Formula	Symmetry	observed	Functional	V/N [Å³/atom]
Ni3B	Pnma	volume = 9.48 Å³/atom (293 K, diffraction)	r2SCAN	9.1
Mg₂SiSe₄	Pnma	-	r2SCAN	23.4
Tl₂Hg₅Te₈	I-4m2	-	r²SCAN+rVV10	35.2
MgAl(HPO4)(PO4)·2H2O	P21	-	r²SCAN+rVV10	9.6
FeIn(BO₃)₂	R-3	-	r2SCAN	9.7
La2Pd2O5	P42/m	volume = 14.05 Å³/atom (diffraction)	HSE06	14.0
Pr₂Ir₃Al	P6₃/mmc	-	PBEsol	18.5
ordered ZnGe₀.₅Si₀.₅As₂	I-4	-	HSE06	22.2